Computed values

LAK run on Hf2Sn2S7Se [Cm], neutral Sn-on-Hf antisite, 24-atom cell, from the pure elements (remark: doubtful: it includes the strain energy of another functional's geometry) finished: ΔEf = 3.79 eV
DFT (LDA) run on Hf2Zr3S10, Se substituting for S (site 2 of 5) in a sheet, 1 in 20 finished: electron affinity = 5.48 eV
PET-OMat-S (machine-learned potential) run on tetragonal InAl [P4/mmm] (remark: doubtful: it relaxed to a cell whose proportions differ from the given one's by over 8%) finished: ΔEf = 0.19 eV atom⁻¹
revPBE run on Pd [Fm-3m], neutral N interstitial, 27-atom cell (remark: doubtful) finished: mean density of states in a window of roughly ±0.4 eV centred on EF = 1.343 states/eV per atom
DFT (PBEsol) run on (100)-oriented monoclinic Au5Mn2 surface [C2/m], 4.5 Å thick finished: surface energy per unit area = 1.49 J/m²
DFT (PBEsol) run on Ga4As3Sb [Cm], (010) surface, 6.1 Å film finished: theoretical lowest direct bandgap = 0.671 eV [observed: GaAs0.75Sb0.25 (alloy, F-43m): band gap = 1.08 eV (film, 300 K, photoemission)]
DFT (PBEsol) run on tetragonal Ru2VTa [P4/mmm] finished: volume = 14.3 Å^3/atom
DFT (LDA) run on rhombohedral Bi2Se3 [R-3m] finished: volume = 27.9 Å^3/atom [observed: volume = 28.38 Å³/atom (diffraction)]
PET-MAD-S 1.6+D3(BJ) (machine-learned potential) run on (11-20)-oriented trigonal GaInSb2 surface [P3m1], 4.5 Å thick finished: surface energy per unit area = 0.49 J/m²
DFT (PBE) run on rock-salt LaSb [Fm-3m], neutral La vacancy, 32-atom cell, La-rich finished: ΔEf = 5.41 eV
DFT (PBE) run on (11-20)-oriented hexagonal Al6YLa surface [P-6m2], 16.1 Å thick finished: mean density of states in a window of roughly ±0.2 eV centred on EF = 0.427 states/eV per atom
DFT (PBEsol) run on hexagonal AlSrSi [P-6m2] finished: theoretical band gap = 0.00 eV [observed: AlSrSi (phase not stated): band gap = 0 eV (a metal, no gap)]
HSE06@PBE run on Ta2Se5 [Pmmn], sheet, 2 layers finished: valence band maximum below the vacuum level = 6.50 eV
DFT (PBEsol) run on (11-20)-oriented rhombohedral Al4GaP2Sb3 surface [R3m], 8.3 Å thick finished: electron affinity = 4.28 eV
rVV10 run on monoclinic FeCdBr4 [C2/m], two-dimensional structure, 2-layer finished: electron work function = 5.59 eV
optB86b-vdW run on rhombohedral BiSbSe3 [R3m], two-dimensional structure, 2-layer (remark: doubtful) finished: valence band maximum below the vacuum level = 5.57 eV
DFT (PBEsol) run on monoclinic Al2PAs [Cm] finished: lattice parameter a = 6.822 angstrom, cell length b = 3.939 angstrom, c-axis lattice parameter = 6.824 angstrom, crystal density = 3.071 g/cm^3, mean nearest-neighbour distance = 2.392 angstrom, mean nearest-neighbour (NN) distance of aluminum for a coordination number of 4 = 2.413 angstrom
DFT (PBE) run on rhombohedral GaAlInYO6 [R3], Zn_In center, sublattice concentration 1/4 finished: theoretical maximum bandgap in the neighbourhood of the Fermi energy = 2.952 eV, theoretical gap between the highest occupied and lowest unoccupied levels = 0.000 eV
DFT (PBEsol) run on orthorhombic NbTaO5 [Pmn21] (remark: doubtful: it includes the strain energy of another functional's geometry) finished: ΔEf = -2.86 eV atom⁻¹
DFT (PBEsol) run on (110)-oriented NaCl-type CdSe surface, 4.0 Å thick finished: surface energy per unit area = 0.40 J/m²
HSE06@PBE run on YAP (AlYO3), (100) facet, 8.0 Å thick finished: theoretical lowest direct bandgap = 5.157 eV
vdW-DF-cx run on monoclinic SnVSe4 [P2/m] finished: mean density of states in a window of roughly ±0.2 eV centred on EF = 0.567 states/eV per atom, spin polarization near the Fermi level = 40.97 %, max. atomic spin moment ms = 0.814 μ_B
hybrid DFT (HSE06) run on Ge4H, two-dimensional structure, outermost H replaced by F finished: theoretical lowest direct bandgap = 0.659 eV
DFT (LDA) run on ZnSiN2 [P3m1], (11-20) surface, 9.2 Å film finished: theoretical lowest direct bandgap = 1.035 eV
DFT (LDA) run on (110)-oriented cubic MnCo2Ti surface [Fm-3m], 4.0 Å thick finished: mean density of states in a window of roughly ±0.2 eV centred on EF = 1.139 states/eV per atom, max. atomic spin moment ms = 2.575 μ_B
DFT (PBE) run on monoclinic CoFeB2 [P21/m] finished: ΔEf = -0.37 eV atom⁻¹
PET-OMAD-S (machine-learned potential) run on (001)-oriented ε-Sn2Au surface, 5.9 Å thick finished: surface energy per unit area = 0.51 J/m²
DFT (PBEsol) run on orthorhombic NiCoIrSi6 [Imm2], V_Si⁰ center (next to 1 Co, 1 Ir, 2 Ni and 6 Si), 36-site supercell finished: mean density of states in a window of roughly ±0.4 eV centred on EF = 0.323 states/eV per atom
hybrid DFT (HSE06) run on monoclinic TiZrS4 [P21/m] finished: theoretical maximum bandgap in the neighbourhood of the Fermi energy = 1.321 eV, theoretical gap between the highest occupied and lowest unoccupied levels = 1.321 eV
r2SCAN+rVV10 run on trigonal Pt2S2SeTe [P3m1], V_S⁰ center (site 2 of 2), 24-atom host supercell, chemical potentials taken from the elemental phases (remark: doubtful: it includes the strain energy of another functional's geometry) finished: ΔEf = 1.94 eV
PW91 run on rhombohedral Pd3Ti2Si2 [R3m], Ge_Si center (11-fold site), 25% Ge-doped finished: mean density of states in a window of roughly ±0.4 eV centred on EF = 0.456 states/eV per atom
WC run on wurtzite SiC finished: theoretical band gap = 2.15 eV [observed: band gap = 3.2 eV (2H)]